Calculated properties

We ran HSE06 on tetragonal SrH₄N₂ (space group I4₁/amd) and found that its volume per atom is 11.9 Å³/atom. In the lab, SrH4N2 (I41/amd) shows a volume of 11.58 Å³/atom (diffraction). We ran PBEsol on rhombohedral Sc₈Sn₃GeSe₄ (space group R3̄m) and found that its volume per atom is 21.6 Å³/atom. We ran HSE06 on monoclinic InGa₅N₆ (space group C2) and found that its volume per atom is 12.0 Å³/atom. When orthorhombic CdZn₂SSe₂ (space group C222) is calculated with PBEsol, the volume per atom is 20.6 Å³/atom.